DFT results

| Compound | Symmetry | Case | expt. | Functional | Remark | Result |
|---|---|---|---|---|---|---|
| Nb₂ZrHf₂S₁₀ | P1, No. 1 | - | - | DFT-PBEsol | - | average DOS within approximately ±0.4 eV of the Fermi level 0.306 states/eV per atom |
| NiO | Fm-3m | - | volume 9.08 Å³/atom (diffraction) | rigid-ion Morse (force field) | not the ground state | average volume per atom 9 A^3/atom |
| KZnP | P63/mmc | neutral K vacancy, under -1% of biaxial strain in the (0001) plane, 24-atom cell, from the pure elements | - | PET-OMat-S (machine-learned potential) | - | formation enthalpy 1.5 eV |
| Ni₅PtFeMn | Immm, No. 71 | gold replacing platinum (Au(Pt)), substituted fraction x = 1/4 | - | DFT-r2SCAN | doubtful: it includes the strain energy of another functional's geometry | energy of substitution 1.1 eV |
| Cd3S2Se | Imm2 | (010) surface, 6.3 Å film | - | HSE06@PBE | - | computed direct band gap 2.347 eV |
| In₄Tl₄ICl₃Br₄ | I4mm, No. 107 | - | - | DFT-PBE | - | average volume per atom 33 A^3/atom |
| β-plumbous oxide | - | - | formation enthalpy -217.3 kJ/mol (at 298 K) | PBE+D3(BJ) | - | ΔE_f -1.1 eV/atom |
| wurtzite AlN | P63mc | neutral N vacancy, 36-atom cell, N-rich | - | DFT-PBEsol | doubtful | formation enthalpy 6.2 eV |